Within DD-r2SCANH with spin-orbit coupling, SrGaO4B (space group R3) is found to have a theoretical band gap of 6.91 eV.

Within HSEsol, TaCsSe3 (space group P63/mmc) is found to have a theoretical density of 6.18 g cm⁻³ and a decomposition energy ΔEd (compound minus competing phases) of 24 meV per atom.

Within DD-r2SCANH with spin-orbit coupling, PtPbF6 (space group R-3) is found to have a theoretical band gap of 5.34 eV.

CoYSi3 (space group I4mm) was studied in PBEsol, where its net magnetic moment μ equals 0.00 μB per atom.

Within r2SCAN, YCs3Br6 (space group P21/c) is found to have a formation energy per atom of -2.13 eV/atom.

ThCe (space group P4/nmm) (treated as non-magnetic) was studied in r2SCAN, where its theoretical band gap equals 0.00 eV.

NiCrSi2 (space group P21) was studied in PBE, where its V/N equals 11.8 Å³ per atom.

Na2BaSnS4 (space group I-42m) was studied in r2SCAN+rVV10, where its formation energy per atom equals -1.41 eV/atom.

Within r2SCAN+rVV10, Mn2PCl (space group P4mm) is found to have a theoretical Eg^dir of 1.32 eV.

Within r2SCAN, In4AsP3 (space group I-42m) is found to have a theoretical density of 4.93 g cm⁻³, a decomposition energy ΔEd (compound minus competing phases) of 3 meV per atom and an atomization energy per atom of 3.21 eV/atom.

PtO2 (space group I41/amd) (treated as non-magnetic) was studied in r2SCAN+rVV10, where its theoretical band gap equals 0.00 eV. In experiments on PtO2 (P-3m1), the band gap is 1.3 eV (film, optical).

Ba3NiFe2O9 (space group P63mc) was studied in r2SCAN, where its largest site-resolved magnetic moment equals 3.54 μB, its μ_0M_s equals 0.50 T and its energy gain of the FM state over the most stable alternative spin configuration equals 2 meV per magnetic atom.

Within evGW0 from PBE, RhCa2H5 (space group P4/nmm) is found to have a smallest direct gap from eigenvalue self-consistent GW0 of 1.44 eV.

LiMn2O6As (space group P-1) was studied in r2SCAN+U, where its V/N equals 10.9 Å³ per atom.

Within HSE06, Sr2(NO3)(OH)3 (space group P-62m) is found to have a net magnetic moment μ of 0.00 μB per atom.

BiSrO2Br (space group P4/mmm) was studied in r2SCAN+rVV10, where its V/N equals 20.6 Å³ per atom. In experiments on BiSrO2Br (Cmcm), the volume is 20.88 Å³/atom (diffraction).

Within r2SCAN, TcCuF6 (space group P-1) is found to have a theoretical density of 4.57 g cm⁻³, a decomposition energy ΔEd (compound minus competing phases) of -54 meV per atom and an atomization energy per atom of 4.15 eV/atom.

Within PBE, Ni5Lu (space group P6/mmm) is found to have a theoretical density of 9.70 g cm⁻³, a decomposition energy ΔEd (compound minus competing phases) of -14 meV per atom, an atomization energy per atom of 4.98 eV/atom and an electronic density of states at the Fermi level N(EF) of 0.87 per eV per atom.

Within PBEsol+DMFT at 600 K with a fixed double counting, paramagnetic, NiCo7 (space group Im-3m) (double counting: fixed, kelvin: 600) is found to have a theoretical paramagnetic-phase band gap from dynamical mean-field theory of 0.0 eV, a DMFT mass enhancement 1/Z of 3.6, a DMFT electronic specific heat coefficient per formula unit of 359.9 mJ/(mol K²), a maximum persistent local moment μ_loc (one Cartesian component, paramagnetic DMFT) of 1.2 μB and a max. local √⟨m_z²⟩ (DMFT) of 1.73 μB.

TiRbCl4 (space group Cmcm) was studied in r2SCAN+rVV10, where its theoretical density equals 2.79 g cm⁻³, its decomposition energy ΔEd (compound minus competing phases) equals 65 meV per atom and its atomization energy per atom equals 3.92 eV/atom.

Within r2SCAN+rVV10, MnNi2Se3 (space group P63/mmc) is found to have a largest site-resolved magnetic moment of 4.20 μB, a μ_0M_s of 0.00 T and an energy gain of the FM state over the most stable alternative spin configuration of -95 meV per magnetic atom.

AlZn2NaO4 (space group I-4) was studied in HSE06, where its net magnetic moment μ equals 0.00 μB per atom.

LiCo2AsO6 (space group C2/m) was studied in r2SCAN, where its theoretical density equals 4.89 g cm⁻³ and its atomization energy per atom equals 4.61 eV/atom.

Within QSGW, chalcopyrite MgGeP2 is found to have a theoretical band gap of 2.64 eV. In experiments on MgGeP2 (sphalerite, F-43m), the band gap is 2.0 eV.